When TiNbAl$_2$ (space group I4/mmm) is calculated with PET-OMat-S (machine-learned potential) (remark: without LO-TO splitting), the top optical phonon is 310 cm-1. When 3C-SiC (space group F$\bar{4}$3m) is calculated with PBE, the volume is 10.5 Å³/atom. As measured, SiC (F-43m) has a volume of 10.35 Å³/atom (diffraction). We ran PBEsol on half-Heusler TiCoSb (space group F$\bar{4}$3m) (pressure: 2 GPa) and found that its lowest optical phonon at the zone centre (negative if imaginary) is 243.3 cm⁻¹, its mean lattice thermal conductivity at 300 K is 26.57 W/(m K) and its mean lattice thermal conductivity at 300 K with a single isotope of each element is 27.20 W/(m K). As measured, TiCoSb (F-43m) at ambient pressure has a thermal conductivity of 24 W/(m K) (polycrystal, 300 K, measured total). When NaCl-type CsF is calculated with PBEsol, the bulk modulus is 26 GPa. Experiment gives CsF (Fm-3m) a bulk modulus of 23.5 GPa (rock-salt).